Simulation summary

Q: What does PBE give for cubic LiI?
A: The mean atomic volume is 27.3 Å³/atom.
In experiments on it, the volume is 27.00 Å³/atom (diffraction).

Q: What does PET-OMat-S+D3(BJ) (machine-learned potential) give for Al<sub>2</sub>Ga<sub>3</sub>Sb<sub>5</sub> [#160]?
A: The mean atomic volume is 29.0 Å³/atom.